Calculated properties

1. Cu3Sn2Sb(21-30) surface (#194): DFT (r2SCAN) workfunction 4.37 eV
2. ordered K0.5Na0.375Li0.125Si (#14): hybrid DFT (HSE06) calculated minimum direct band gap 1.91 eV
3. BaB2C8 (#8), temperature: 300: Boltzmann equation in r²SCAN mean fractional phonon linewidth ⟨Γ/ω⟩ at T = 300 K from r²SCAN 1.0 %, r2SCAN BTE coherent share of κ_lat at 300 K 1.05 %
4. Ge4Te5 (#164): r²SCAN+D4 hyperbolic bandwidth 0.00 eV, C* 5, lightness in CIE L*a*b* colour space 82, CIELAB a* -1, yellowness (b*) -5, smallest principal value of ħω_p 2.73 eV
5. ordered Hf0.5Ti0.5SnO3 (#160), gap: G0W0: G₀W₀@r²SCAN calculated G0W0 direct quasiparticle gap 3.67 eV
6. BaTa2O6 (Fm-3m): G₀W₀@r²SCAN, with spin-orbit coupling where it matters, averaged at 300 K, over all directions mean G₀W₀ electron effective mass 0.44 m_e
7. chalcopyrite ZnSiAs2: hybrid DFT (HSE06) calculated minimum direct band gap 1.75 eV, calculated band gap with SOC 1.68 eV; vs measured: smallest direct gap 2.12 eV (300 K, reflectance spectra), band gap 1.7 eV
8. Cs7Ag3 (P-3m1): DFT (PBEsol) mean atomic volume 79.3 Å^3/atom
9. Mg2GeO4 (Fd-3m), temperature: 300: Boltzmann equation in PET-MAD, on a structure that the potential relaxed and DFT didn't MLIP-BTE fraction of phonon thermal conductivity arising from intermode tunneling at 300 K 2.24 %, MLIP-BTE ratio of four-phonon to total scattering for heat-conducting modes at T = 300 K 2.0 %, MLIP-BTE mean free path Λ50 at 50% thermal conductivity accumulation at 300 K 91.4 nm, 300 K lattice thermal conductivity (LTC) along a from the Peierls–Boltzmann equation using a machine-learned potential 32.22 W/m-K, κL along b at 300 K (BTE, MLIP) 32.22 W/m-K, lattice contribution to the c-axis thermal conductivity at 300 K from Boltzmann transport theory with a machine learning potential (MLP) 32.22 W/m-K
10. Cd2ZnI6 (P21/c): DFT (r2SCAN) incompressibility 10 GPa
11. ordered OsGa2.5Al0.5 (#35): DFT (r2SCAN) incompressibility 136 GPa
12. CsPt9CuSiAs2 (Pmma): DFT (r2SCAN) heat of formation -0.42 eV per atom